{"formula": "wurtzite CdO", "xc": "GGA-PBE", "remark": "without LO-TO splitting", "top zone-centre optical mode [cm⁻¹]": 422, "observed": "CdO (rocksalt, Fm-3m): highest zone-centre phonon = 262 cm⁻¹ (infrared measurements)"}
{"formula": "monoclinic PbCd5S2Se4", "sg": "Cm", "xc": "r2SCAN+rVV10", "remark": "doubtful: it includes the strain energy of another functional's geometry", "formation energy per atom [eV/atom]": -0.67}
{"formula": "CdZn3O4", "sg": "P3m1", "xc": "GGA-PBEsol", "density [g/cc]": 6.051, "average distance from each atom to its closest neighbor [angstrom]": 1.985, "unit-cell parameter a [angstrom]": 3.293, "unit-cell parameter c [angstrom]": 10.89, "average Cd-site bond length (4 nearest neighbors) [angstrom]": 2.159}
{"formula": "chalcopyrite MgSiP2", "case": "+1.5% biaxial strain in the (001) plane", "xc": "GGA-PBE", "electron effective mass [m_0]": 0.36}
{"formula": "In2PAs", "sg": "P-4m2", "xc": "GFN1-xTB (tight binding)", "volume per atom [Å3/atom]": 27.2}
{"formula": "GaY2BAs4", "sg": "Pm", "xc": "TPSS", "DOS within ~0.2 eV of EF [states/eV per atom]": 0.157}
{"formula": "BiSbS3", "sg": "C2", "case": "+1% biaxial strain in the (001) plane", "xc": "GGA-PBEsol", "directional harmonic mean hole mass ⟨1/mh*⟩⁻¹ [m_0]": 0.655, "strain energy per atom [meV atom⁻¹]": 0.516, "⟨σ∥⟩ (tension positive) [GPa]": 0.395}
{"formula": "Ga2NAs", "sg": "P3m1", "xc": "PET-OMat-S (machine-learned potential)", "volume per atom [Å3/atom]": 17.3}
{"formula": "hexagonal AlSbO4", "sg": "P63mc", "xc": "HSE03", "calculated Eg [eV]": 4.09}
{"formula": "orthorhombic CaZn2Cu3", "sg": "Cmmm", "xc": "r²SCAN", "volume per atom [Å3/atom]": 15.7}
{"formula": "TaNbO5", "sg": "P1", "case": "P1 order with 33% unlike pairs", "xc": "MACE-MPA-0 (machine-learned potential)", "formation energy per atom [eV/atom]": -2.89}
{"formula": "CuAu-I ordered InGaAs2", "sg": "P-4m2", "xc": "vdW-DF", "volume per atom [Å3/atom]": 28.6}
{"formula": "Hg2AsBr", "sg": "P3m1", "xc": "GGA-PBEsol", "remark": "doubtful", "volume per atom [Å3/atom]": 31.4}
{"formula": "PbBi2Se4", "case": "nanosheet, +1% uniaxial strain in its plane, at right angles to a shortest lattice vector", "xc": "GGA-PBEsol", "E_vac − E_VBM [eV]": 5.92}
{"formula": "tetragonal Ce2CuS4", "sg": "I4/mmm", "xc": "SevenNet-0 (machine-learned potential)", "G_VRH [GPa]": 13.00, "E_Hill [GPa]": 37.10, "second-order elastic constant C11 [GPa]": 146.6, "second-order elastic constant C12 [GPa]": 44.57, "second-order elastic constant C13 [GPa]": 60.22, "second-order elastic constant C33 [GPa]": 141.7}
{"formula": "monoclinic ordered Ge1.5Sn1.5N4", "sg": "Pm", "case": "+2% uniaxial strain along [001]", "xc": "GGA-PBE", "remark": "doubtful", "directional harmonic mean hole mass ⟨1/mh*⟩⁻¹ [m_0]": 3.071}
{"formula": "Mg2Cd3ZnTe6", "sg": "C222", "case": "+1% uniaxial strain along [100]", "xc": "GGA-PBE", "volume per atom [Å3/atom]": 34.5}
{"formula": "cubic Li3OBr", "sg": "Pm-3m", "case": "on the lattice of Li3OCl", "xc": "LDA", "lowest ω_opt(Γ) (< 0 if imaginary) [cm⁻¹]": 197.7}
{"formula": "rhombohedral Zn2NCl", "sg": "R3m", "xc": "PBE+D3(BJ)", "volume per atom [Å3/atom]": 16.5}
{"formula": "tetragonal Sr3Nb2SnO9", "sg": "P4/mmm", "xc": "MACE-MPA-0 (machine-learned potential)", "G_VRH [GPa]": 74.36, "E_Hill [GPa]": 190.7, "second-order elastic constant C11 [GPa]": 288.7, "second-order elastic constant C12 [GPa]": 69.00, "second-order elastic constant C13 [GPa]": 77.25, "second-order elastic constant C33 [GPa]": 287.5}
{"formula": "rhombohedral AgMg", "sg": "R-3m", "xc": "GGA-PBE", "volume per atom [Å3/atom]": 19.0, "observed": "AgMg (Pm-3m): volume = 18.16 Å³/atom (diffraction)"}
{"formula": "PtAsF", "case": "nanosheet", "xc": "LDA", "remark": "doubtful", "E_vac − E_VBM [eV]": 6.38}
{"formula": "rutile (TiO2)", "xc": "LDA", "calculated Eg [eV]": 1.73, "observed": "band gap = 3.05 eV (rutile, crystalline)"}
{"formula": "monoclinic ordered W0.75Mo0.25S1.25Se0.75", "sg": "Pm", "case": "at 2 GPa", "xc": "rev-vdW-DF2", "unit-cell parameter a [angstrom]": 5.534, "unit cell dimension b [angstrom]": 3.200, "unit-cell parameter c [angstrom]": 12.39, "density [g/cc]": 7.903, "average distance from each atom to its closest neighbor [angstrom]": 2.439, "shortest center-to-vertex distance in the W coordination polyhedron [angstrom]": 2.398}